LaNi2Si3 (I4/mmm) was studied in r2SCAN meta-GGA, where its volume equals 16.3 Å³/atom.

La2PdGa7 (P-4m2) was studied in r2SCAN meta-GGA, where its volume equals 19.9 Å³/atom.

TiCrSi (Pnma) was studied in r2SCAN meta-GGA, where its volume equals 14.1 Å³/atom.

Within r2SCAN meta-GGA, CaIn(PO4)2 (C2/m) is found to have a volume of 13.0 Å³/atom.

RaCa(BO3)F (Cm) was studied in r2SCAN meta-GGA, where its volume equals 15.2 Å³/atom.

RhTeS2 (R-3m) was studied in r2SCAN meta-GGA, where its volume equals 21.2 Å³/atom.

Rb2BaCaCl6 (P21/c) was studied in r2SCAN+rVV10, where its volume equals 32.7 Å³/atom.

Within r2SCAN meta-GGA, Y2Pd3GaSn4 (P-4m2) is found to have a volume of 21.6 Å³/atom.

Within r2SCAN+rVV10, Bi2O2ICl (P4mm) is found to have a volume of 21.6 Å³/atom.

Ba2BiGaO6 (Fm-3m) was studied in r2SCAN meta-GGA, where its volume equals 13.9 Å³/atom.

Within r2SCAN meta-GGA, Cs3TlF6 (I4/mmm) is found to have a volume of 24.4 Å³/atom. Measurements on it find a volume of 22.22 Å³/atom (diffraction).

Y3Ag2Zn (P4/mmm) was studied in r2SCAN meta-GGA, where its volume equals 23.4 Å³/atom.

Within r2SCAN meta-GGA, InGa5 (Immm) is found to have a volume of 20.2 Å³/atom.

RbAgAl2Br8 (P-3) was studied in r2SCAN+rVV10, where its volume equals 30.9 Å³/atom.

Within r2SCAN+U+rVV10, Bi2FeF8 (C2/m) is found to have a volume of 11.9 Å³/atom.

Within r2SCAN meta-GGA, Ba3Pd4Zn7 (C2/m) is found to have a volume of 22.0 Å³/atom.

Ba2Pd5In4 (Fmmm) was studied in r2SCAN meta-GGA, where its volume equals 23.9 Å³/atom.

HfCoPdZn (F-43m) was studied in r2SCAN meta-GGA, where its volume equals 15.0 Å³/atom.

Cs3Ce3ThSe8 (R-3m) was studied in r2SCAN+rVV10, where its volume equals 37.0 Å³/atom.

Within r2SCAN+U, InGeWO6 (P42nm) is found to have a volume of 11.1 Å³/atom.

Within r2SCAN+rVV10, PdSn2Cl6 (P21/c) is found to have a volume of 25.1 Å³/atom.

MnAu5 (Cmmm) was studied in r2SCAN meta-GGA, where its volume equals 17.2 Å³/atom.

K2LaYS4 (P2/m) was studied in r2SCAN+rVV10, where its volume equals 27.1 Å³/atom.

MgRuRhGe (F-43m) was studied in r2SCAN meta-GGA, where its volume equals 13.8 Å³/atom.

Within r2SCAN+rVV10, LiBrF6 (C2/m) is found to have a volume of 12.2 Å³/atom.

Within r2SCAN meta-GGA, Ta2VTe4 (C2/m) is found to have a volume of 24.2 Å³/atom.

Within r2SCAN+U, MnTe6O13 (R-3) is found to have a volume of 14.8 Å³/atom. As measured, it has a volume of 14.57 Å³/atom (298 K, diffraction).

Within r2SCAN+rVV10, CaIn2SnTe4 (P2/m) is found to have a volume of 31.0 Å³/atom.

Within r2SCAN meta-GGA, CoIrSb6 (C2/m) is found to have a volume of 24.3 Å³/atom.

Within r2SCAN+rVV10, YInGa2Br6 (R3) is found to have a volume of 34.5 Å³/atom.

Within r2SCAN+U+rVV10, CsCu2TcBr8 (C2/m) is found to have a volume of 29.4 Å³/atom.

FePd3Sb8 (R-3) was studied in r2SCAN meta-GGA, where its volume equals 22.9 Å³/atom.